Computed values

[PET-OMAD-S (machine-learned potential)] BiNaS2 in R-3m, no. 166, -1% biaxial strain in the (0001) plane: lowest optical phonon at the zone centre (negative if imaginary) = 95.65 cm⁻¹
[Vashishta (force field)] alpha-cristobalite SiO2 in P41212, +1% uniaxial strain along [110]: energy relative to the unstrained cell = 0.221 meV/atom, uniaxial stress, positive in tension = 0.513 GPa
[DFT (PBEsol)] Co3Ge2SiTi3 in P-62m, no. 189, -1.5% biaxial strain in the (0001) plane: strain normal to the (0001) plane = 1.546 %
[GFN1-xTB (tight binding)] ordered AlP0.5As0.25Sb0.25 in P-42m, no. 111, -3.6% uniaxial strain along [110], other dimensions held: lowest optical phonon at the zone centre (negative if imaginary) = 31.37 cm⁻¹
[DFT (PBE)] HfMo2N4W in P2/m, no. 10, at 8 GPa: volume = 10.3 Å³ per atom
[r2SCAN meta-GGA] AlFeO3 in R32, no. 155 (remark: not the ground state): magnetic moment = 1.00 μB per atom; vs lab value: AlFeO3 (orthorhombic, Pna21): saturation moment per atom 0.08 μB (powder, approximate, spontaneous magnetization per Fe)
[HSE06@PBE] AlSb: calculated band gap = 1.79 eV; vs lab value: band gap 1.6 eV (sphalerite, 298 K)
[DFT (PBE)] GeIn2S2Te2 in Imm2, on the lattice of GeAs2S2Te2: mean distance to the nearest neighbour = 2.600 Å, mean distance from the In site to its first shell of neighbours = 2.829 Å
[DFT (PBE)] In2NSb in P-4m2 (remark: without LO-TO splitting): highest zone-center phonon = 375 cm⁻¹
[DFT (PBE)] ordered Ba0.5Ca0.5SnO3 in P4/mmm, no. 123: lowest optical phonon at the zone centre (negative if imaginary) = -125.8 cm⁻¹
[DFT (PBEsol)] CHfPbSn in R3m, no. 160, at 1 GPa: volume = 22.7 Å³ per atom
[DFT (PBE)] Sr2AgInO4 in P4/mmm: formation energy = -1.79 eV per atom
[TPSS] cubic SrSnO3 in Pm-3m, +2% uniaxial strain along [111] (remark: doubtful): hole mass (harmonic mean over directions) = 1.012 m_e
[DFT (PBE)] ordered In0.5Al1.5NP in Pm, no. 6: formation energy = -0.56 eV per atom
[r2SCAN meta-GGA] O9Pb3Ti2Zr in Pmm2, no. 25, +1% biaxial strain in the (010) plane: energy relative to the unstrained cell = 1.149 meV/atom, mean in-plane stress, positive in tension = 1.629 GPa
[DFT (PBE)] Sc5N4P in R-3m: density of states within about 0.2 eV of the Fermi level = 0.170 states/eV per atom, shear modulus (Hill average) = 110.9 GPa, Young's modulus (Hill average) = 273.0 GPa, elastic constant C11 = 307.9 GPa, elastic constant C12 = 104.7 GPa, elastic constant C13 = 93.39 GPa
[DFT-LDA] CoMnSi in P6_3/mmc, no. 194: density of states within about 0.2 eV of the Fermi level = 0.858 states/eV per atom, spin polarisation near the Fermi level = -24.25 %, largest spin moment on one atom = 1.912 μB; vs lab value: CoMnSi (Pnma): ordered moment 2.2 μB (for Mn, roughly, in the non-collinear state)
[PBE0@PBE] ordered Ga0.5Al0.5N in Cm, no. 8, -1% biaxial strain in the (100) plane: calculated band gap = 5.06 eV
[DFT (PBE)] Sc2Te3, atomically thin sheet, -2% uniaxial strain along a shortest lattice vector (remark: doubtful): electron effective mass = 0.45 electron masses
[DFT (PBE)] Ti4CoAl7 in Imm2: volume = 15.4 Å³ per atom
[PET-OMAD-S (machine-learned potential)] As2NaSn2 in R-3m, no. 166, at 2 GPa: volume = 24.2 Å³ per atom; vs lab value: As2NaSn2 (R-3m) at ambient pressure: volume 25.55 Å³/atom (diffraction)
[PET-MAD-S 1.6 (machine-learned potential)] InGaPSb in P3m1, on the lattice of InAlPSb: lowest optical phonon at the zone centre (negative if imaginary) = 53.09 cm⁻¹
[PET-OMAD-S (machine-learned potential)] MgCO3 in Pnma: volume = 9.6 Å³ per atom; vs lab value: MgCO3 (R-3c): volume 9.32 Å³/atom (diffraction)
[MACE-MPA-0 (machine-learned potential)] H3La in Fm-3m, no. 225, -1% uniaxial strain along [110]: volume = 10.7 Å³ per atom
[DFT (PBE)] LiTlF4 in R-3m: volume = 12.9 Å³ per atom
[r2SCAN meta-GGA] HfO4Sn in R-3m, no. 166: calculated smallest direct gap = 3.409 eV
[DFT-LDA] AlBe2Hf2Sb in P-6m2, no. 187, -1.6% biaxial strain in the (0001) plane: calculated band gap = 0.00 eV
[r2SCAN meta-GGA] Ta3W2C5 in R-3m, +1.5% biaxial strain in the (0001) plane: lattice constant a = 3.177 Å, lattice constant c = 37.94 Å, density = 14.57 g/cm³, mean distance to the nearest neighbour = 2.216 Å, shortest distance from Ta to its first shell of neighbours = 2.236 Å, longest distance from Ta to its first shell of neighbours = 2.245 Å
[PET-OMat-S (machine-learned potential)] CoNi2Sn6 in I4/mmm, no. 139: volume = 20.3 Å³ per atom
[DFT (PBEsol)] ilmenite-type O3SnZn in R-3, no. 148: volume = 11.5 Å³ per atom
[DFT (PBEsol)] ordered Ga0.75Al0.25N in Pm, no. 6, +4.5% shear strain between [010] and [001] (remark: doubtful): hole mass (harmonic mean over directions) = 0.535 m_e
[DFT (PBE)] Mg3P2 in Pn-3m, no. 224, +1.5% biaxial strain in the (111) plane, other dimensions held (remark: without LO-TO splitting): highest zone-center phonon = 367 cm⁻¹